{"compound": "cubic potassium hexabromostannate", "system": "biaxial ε∥ = -0.5%, (110) plane", "method": "RPBE", "calculated smallest valence-to-conduction band gap at the same k-point [eV]": 1.164}
{"compound": "Pt2VSe6", "system": "nanosheet", "method": "vdW-DF-cx", "calculated energy band gap [eV]": 0.00}
{"compound": "TiHfS4", "space_group": "#119", "method": "DFT (r2SCAN)", "remark": "doubtful: the gap is so narrow that the bands may be crossed or inverted", "calculated smallest valence-to-conduction band gap at the same k-point [eV]": 0.613}
{"compound": "VHfN2", "space_group": "#59", "method": "DFT (r2SCAN)", "remark": "without LO-TO splitting", "ω_max(Γ) [cm^-1]": 682}
{"compound": "FeNbTe4", "space_group": "P2/m", "method": "rev-vdW-DF2", "average distance from the Te site to its 3 nearest neighbors [Å]": 2.702}
{"compound": "Ru4N3", "space_group": "#139", "method": "DFT-PBEsol", "average volume per atom [A^3/atom]": 10.3}
{"compound": "Co2NiGe6", "space_group": "P-3m1", "method": "DFT (LDA)", "mean density of states in a window of roughly ±0.2 eV centred on EF [states/eV per atom]": 0.295}
{"compound": "SnSi2O6", "space_group": "#21", "system": "biaxial ε∥ = -1.5%, (100) plane", "method": "MACE-MPA-0 (machine-learned potential)", "strain energy [meV per atom]": 2.924, "direction-averaged in-plane stress σip (positive for tension) [GPa]": -1.903}
{"compound": "La2LuScO6", "space_group": "P-6m2", "system": "on the lattice of Y2LuScO6", "method": "DFT-PBEsol", "mean NN distance [Å]": 2.105, "average distance from the La site to its 6 nearest neighbors [Å]": 2.327}
{"compound": "Cd4ZnSe5", "space_group": "I-4m2", "system": "+1.6% uniaxial strain along [001], other dimensions held", "method": "DFT-PBEsol", "electron band mass [m₀]": 0.05}
{"compound": "W3TaS7Se", "space_group": "#156", "system": "[1-100], [0001] shear strain component = +4.5%", "method": "PBE+D3(BJ)", "mean density of states in a window of roughly ±0.4 eV centred on EF [states/eV per atom]": 0.176, "strain energy [meV per atom]": 1.869, "shear stress [GPa]": 0.661}
{"compound": "SnMo3S8", "system": "nanosheet", "method": "PBE+D3(BJ)", "E_f [eV atom⁻¹]": -0.55}
{"compound": "hcp Cu", "space_group": "P63/mmc", "system": "+3% biaxial strain in the (11-20) plane", "method": "DFT-PBE", "remark": "without LO-TO splitting", "ω_max(Γ) [cm^-1]": 201}
{"compound": "WSSe", "space_group": "#8", "system": "biaxial ε∥ = +1.6%, (100) plane", "method": "DFT (LDA)", "electron band mass [m₀]": 0.50}
{"compound": "Ge3Si5", "space_group": "#35", "method": "CHGNet 0.3.0 (machine-learned potential)", "lowest zone-center optical phonon frequency (negative if imaginary) [cm^-1]": 76.50}
{"compound": "Cd6S5Se", "space_group": "#8", "system": "biaxial ε∥ = +3%, (001) plane", "method": "DFT-PBEsol", "maximum distance from Se to its first-shell neighbors [Å]": 2.649, "out-of-plane strain normal to (001) [%]": -3.854}
{"compound": "MnPtCu", "space_group": "P3m1", "method": "DFT-PBE", "remark": "not the ground state", "mean density of states in a window of roughly ±0.2 eV centred on EF [states/eV per atom]": 0.743, "mean Fermi velocity ⟨vF⟩ [10⁵ m/s]": 4.210, "spin polarization P close to the Fermi level [%]": -45.57, "maximum local spin moment [Bohr magnetons]": 3.627}
{"compound": "calcium chloride", "space_group": "#166", "method": "PBE+D3(BJ)", "electron band mass [m₀]": 0.94}
{"compound": "face-centered cubic gold", "method": "WC", "elastic constant C44 [GPa]": 34.93, "isotropic Poisson ratio (VRH)": 0.435, "polycrystalline P-wave velocity [km s⁻¹]": 3.277, "transverse elastic wave velocity in the polycrystal [km s⁻¹]": 1.112, "θD from elastic constants [K]": 146.1, "lab value": "C44 = 42 GPa (fcc), Poisson's ratio = 0.42, longitudinal speed of sound = 3.24 km/s (293 K, hard-drawn), transverse speed of sound = 1200 m/s (293 K, hard-drawn), Debye temperature = 165 K (low-temperature value)"}
{"compound": "ilmenite-type lithium niobate", "method": "SevenNet-l3i5+D3(BJ) (machine-learned potential)", "average volume per atom [A^3/atom]": 11.2, "lab value": "volume = 11.26 Å³/atom (diffraction)"}
{"compound": "In2GaAlO6", "space_group": "R3", "system": "+1% uniaxial strain along [0001]", "method": "HSE06@PBE", "calculated smallest valence-to-conduction band gap at the same k-point [eV]": 3.813}
{"compound": "Lu2YLaO6", "space_group": "#6", "method": "DFT-PBE", "hole effective mass (harmonic mean over directions) [m₀]": 1.122}
{"compound": "Ga5InAs3P3", "space_group": "#156", "method": "DFT (LDA)", "E_f [eV atom⁻¹]": -0.30}
{"compound": "Cr2SbFeO6", "space_group": "#146", "method": "PBE+U", "magnetic moment per atom [μB/atom]": 0.91}